Calculated properties

Task: estimate the PET-MAD-S 1.6 (machine-learned potential) result for the neutral point defect V_Zn in PtCu6Zn (P4/mmm, no. 123) (32-atom host supercell, chemical potentials taken from the elemental phases).
Answer: energy of formation 1.66 eV

Task: estimate the DFT (r2SCAN) result for the point defect Bi_Sr in Sr2MgTeO6 (C2/m, no. 12) (substitution level 1/6).
Answer: substitution energy E_sub 6.85 eV

Task: estimate the DFT (PBEsol) result for Heusler TiCu2Al.
Answer: a 5.957 angstrom
In the lab, it shows a = 6.024 Å.

Task: estimate the DFT-LDA result for the neutral point defect Pd_Sc in ScPdP (Pnma, no. 62) (24-atom host supercell, chemical potentials taken from the elemental phases) (remark: doubtful: it includes the strain energy of another functional's geometry).
Answer: energy of formation 3.43 eV

Task: estimate the N12-SX result for the (11-20) surface of SrCu3 (R-3m, no. 166) (d_slab = 8.3 Å) (remark: doubtful: it includes the strain energy of another functional's geometry).
Answer: surface energy γ 1.00 J m-2

Q: What does rVV10 give for the neutral point defect V_Se (next to 2 Mo and 1 Ti) in TiMo2NbSe8 (Pmm2, no. 25) (24-atom host supercell, chemical potentials taken from the elemental phases)?
A: The energy of formation is 2.06 eV.

Q: What does DFT (r2SCAN) give for the neutral point defect O_i in Fe8Al (I4/mmm, no. 139) (supercell of 27 atoms)?
A: The electronic density of states near the Fermi level (within about 0.4 eV) is 0.634 states/eV per atom, the spin polarisation in the vicinity of the Fermi level is -46.73 %, the total spin magnetic moment of the cell is 61.23 μB and the maximum local spin moment is 2.795 μB.

Task: estimate the DFT (PBEsol) result for a neutral N interstitial in Nb3Mo3SnGe (R3) (32-atom cell, from the pure elements).
Answer: energy of formation 0.54 eV

Q: What does hybrid DFT (HSE06) give for the (001) surface of CrFe2Pd8 (C2/m, no. 12) (d_slab = 11.6 Å) (remark: not the ground state; doubtful: it includes the strain energy of another functional's geometry)?
A: The surface energy γ is 1.62 J m-2.

Q: What does r2SCAN-L give for the (100) surface of Mg2CdZn2Se5 (I-4m2, no. 119) (d_slab = 8.2 Å) (remark: doubtful: it includes the strain energy of another functional's geometry)?
A: The surface energy γ is 0.42 J m-2.

Q: What does MACE-MPA-0 (machine-learned potential) give for Hf2NiZnN (P4/nmm, no. 129)?
A: The shear modulus (VRH average) is 75.22 GPa, the Hill-averaged Young's modulus is 194.9 GPa, the single-crystal elastic constant C11 is 215.2 GPa, the single-crystal elastic constant C12 is 132.0 GPa, the single-crystal elastic constant C13 is 117.9 GPa and the single-crystal elastic constant C33 is 268.6 GPa.

Q: What does r2SCAN+SOC give for the (001) surface of SiSn (I213, no. 199) (H-terminated 10.7 Å slab)?
A: The workfunction is 4.27 eV.